Calculated properties

According to DFT-PBEsol, Be1 Cd1 Se1 Te1 (No. 156) has a calculated band gap of 0.5 eV.
At the HSE06@PBE level, Cd1 O4 Zn3 (No. 156) (+1.5% uniaxial strain along [0001]) shows a calculated band gap of 1.7 eV. Measurements on Cd1 O4 Zn3 (alloy, P63mc) find a band gap of 2.46 eV (film, near-band-edge luminescence).
At the hybrid DFT (HSE06) level, an ultrathin sheet of Hf1 Se4 Sn1 (remark: doubtful: the gap is so narrow that the bands may be crossed or inverted) shows a calculated band gap of 0.1 eV.
According to WC, HfW (P4/mmm) has a calculated band gap of 0.0 eV.
At the DFT-PBEsol level, C1 N3 Nb2 Ti2 (No. 47) (+2% biaxial strain in the (100) plane, other dimensions held) shows a calculated band gap of 0.0 eV.
At the DFT-PBEsol level, C1 Cr2 N1 Nb2 (No. 99) (-2.25% biaxial strain in the (001) plane, other dimensions held) shows a calculated band gap of 0.0 eV.
According to DFT-PBEsol, Pb2O3 (dilead trioxide) (No. 63) (+1% uniaxial strain along [100]) has a calculated band gap of 0.9 eV.
At the hybrid DFT (HSE06) level, Hf1 O6 Sn1 Sr2 (No. 225) shows a calculated band gap of 5.8 eV.